DFT results

When NiAu2In (I4/mmm) is calculated with PBEsol, the formation energy is -0.07 eV per atom. When trigonal Pu2TaRh9 (P-3m1, trigonal) is calculated with PBEsol, the volume is 14.9 Å³ per atom. We ran LDA on the neutral Al vacancy in johachidolite CaAlB3O7 (48-atom supercell, elemental reference states) (remark: doubtful: it includes the strain energy of another functional's geometry) and found that its formation energy is 12.60 eV. We ran HSE06 on the (110) surface of Mg3Y2 (P4/mmm) (5.3 Å film) and found that its work function is 3.50 eV. When an atomically thin sheet of monoclinic Sn2InSbTe5 (P21, monoclinic) (2-layer-thick film) is calculated with rev-vdW-DF2 (remark: doubtful: differences from other cells or methods may come from unequal k-meshes, smearings or other settings), the electron effective mass is 0.23 electron masses. We ran r2SCAN+D3(BJ) on an atomically thin sheet of hexagonal Ga2TeSe (P63mc, hexagonal) (thickness 1 layer) and found that its hole mass (harmonic mean over directions) is 0.202 m_e. When Pb substituting for P in skutterudite IrP3 (Im-3) (1 in 24) is calculated with PBEsol, the substitution energy is 3.05 eV. When monoclinic barium molybdate (P21/m, monoclinic) is calculated with PET-MAD-S 1.6 (machine-learned potential), the lowest optical phonon at the zone centre (negative if imaginary) is 49.03 cm⁻¹. We ran PBE0-1/3 on orthorhombic TaVO5 (Pnma, orthorhombic) and found that its theoretical widest gap near the Fermi level is 5.010 eV and its theoretical gap between filled and empty levels is 5.010 eV. When trigonal NbV2Sn2S10 (P-3m1, trigonal) is calculated with optB88-vdW, the density of states within about 0.4 eV of the Fermi level is 0.439 states/eV per atom, the spin polarisation near the Fermi level is 58.61 % and the largest spin moment on one atom is 1.219 μB. When orthorhombic NbMoIr3Co3 (Amm2, orthorhombic) is calculated with r²SCAN, the lattice constant a is 4.306 Å, the lattice constant b is 5.395 Å, the lattice constant c is 9.343 Å, the density is 14.42 g/cm³, the mean distance to the nearest neighbour is 2.641 Å and the mean distance from Mo to its 12 nearest neighbours is 2.674 Å. We ran r²SCAN on Ag substituting for Pd in hexagonal Zr2PtPdAl2 (P-6m2, hexagonal) (1 out of 6) (remark: doubtful: the cells may differ in a second way, such as a distortion that only some of them made, so their differences needn't come from the stated change) and found that its density of states within about 0.4 eV of the Fermi level is 0.636 states/eV per atom. When tetragonal Y3Pd12Ag (P4/mmm, tetragonal) is calculated with r2SCAN+rVV10, the density of states within about 0.4 eV of the Fermi level is 0.646 states/eV per atom. We ran HSE06 on the neutral Pb vacancy in hexagonal La5Pb3S (P63/mcm, hexagonal) (36-atom simulation cell) and found that its density of states within about 0.4 eV of the Fermi level is 0.634 states/eV per atom. When Pd substituting for Se (site 1 of 2) in epsilon-InSe (P-6m2) (1 in 16) is calculated with HISS, the theoretical widest gap near the Fermi level is 1.465 eV and the theoretical gap between filled and empty levels is 1.465 eV. When undoped InSe (P-6m2) is measured, the band gap is 1.31 eV (4 K, near-band-edge photoluminescence peak). When the (11-20) face of rhombohedral TiSiC2 (R3m, rhombohedral) (t_film = 7.9 Å) is calculated with PBEsol (remark: doubtful: the cells may differ in a second way, such as a distortion that only some of them made, so their differences needn't come from the stated change), the ionization energy is 4.19 eV. When the (110) surface of LaTeO4F (C2/m) (11.8 Å film) is calculated with HSE06, the mean distance to the nearest neighbour is 1.917 Å, the distance between the film's outermost nuclei is 12.62 Å and the shortest distance between two atoms is 1.787 Å. We ran HISS on a neutral Te interstitial in ZrPtSe2Te2 (P-3m1) (24-atom cell) and found that its density of states within about 0.4 eV of the Fermi level is 0.263 states/eV per atom. When the (010) face of orthorhombic BaCaHgBi2 (Cmc21, orthorhombic) (t_film = 9.3 Å) is calculated with MS-PBEl, the ionization energy is 2.06 eV. We ran PBEsol on the (001) face of orthorhombic BiInSe3 (Pnma, orthorhombic) (t_film = 13.5 Å) and found that its surface energy is 0.12 J/m². When Pb substituting for Ga in In2GaAlN4 (P-42m) (1 in 4) is calculated with r²SCAN, the substitution energy is 3.34 eV. When W substituting for Ti (site 3 of 4) in Ti5Nb3CN7 (Cm) (1 in 10) is calculated with r²SCAN, the density of states within about 0.4 eV of the Fermi level is 0.365 states/eV per atom. When the neutral Se vacancy in tetragonal AgCd2AlSe4 (I-42m, tetragonal) (32-atom supercell, elemental reference states) is calculated with r2SCAN+rVV10, the formation energy is 2.89 eV. We ran r²SCAN on the (100) face of orthorhombic Sr3Al2Sn2 (Immm, orthorhombic) (t_film = 11.1 Å) and found that its mean distance to the nearest neighbour is 3.001 Å, its distance between the film's outermost nuclei is 9.262 Å and its shortest distance between two atoms is 2.509 Å. When Ti substituting for vanadium in rhombohedral Zr2V3Cr (R-3m, rhombohedral) (1 out of 12) is calculated with PET-OMAD-S (machine-learned potential), the substitution energy is 0.22 eV. We ran r²SCAN on a slab cut parallel to the (001) plane of potassium permanganate (ca. 11 Å thick) and found that its theoretical band gap is 2.25 eV. We ran r²SCAN on the (100) face of orthorhombic BaPtNiAl5 (Imm2, orthorhombic) (t_film = 10.3 Å) and found that its work function is 3.79 eV. When Hf2SnSSe5 (Cm) is calculated with SevenNet-0+D3(BJ) (machine-learned potential), the shear modulus (Hill average) is 16.03 GPa, the Young's modulus (Hill average) is 40.71 GPa and the Poisson's ratio (Hill average) is 0.270. When the (100) face of tetragonal HfSe (I41md, tetragonal) (t_film = 10.6 Å) is calculated with TASK, the ionization energy is 3.82 eV. When Sr substituting for Ca in brownmillerite dicalcium aluminate (1 out of 8) is calculated with DD-r2SCANH, the theoretical widest gap near the Fermi level is 6.841 eV and the theoretical gap between filled and empty levels is 6.841 eV. We ran HSE06 on monoclinic Mg2BN2Br (C2/c, monoclinic) and found that its lattice constant a is 9.135 Å, its lattice constant b is 6.600 Å, its lattice constant c is 6.512 Å, its density is 2.996 g/cm³, its mean distance to the nearest neighbour is 1.809 Å and its β of the conventional cell is 109.1 °. Experimentally, it has a = 9.151, b = 6.621, c = 6.476 Å (powder diffraction, on the paper's own axes). Experimentally, Mg2BN2Br (monoclinic) has a density of 3.004 g/cm³ (powder, X-ray density). When the (11-20) surface of Ba2Pt (R-3m) (9.0 Å film) is calculated with PBEsol, the density of states within about 0.2 eV of the Fermi level is 0.619 states/eV per atom.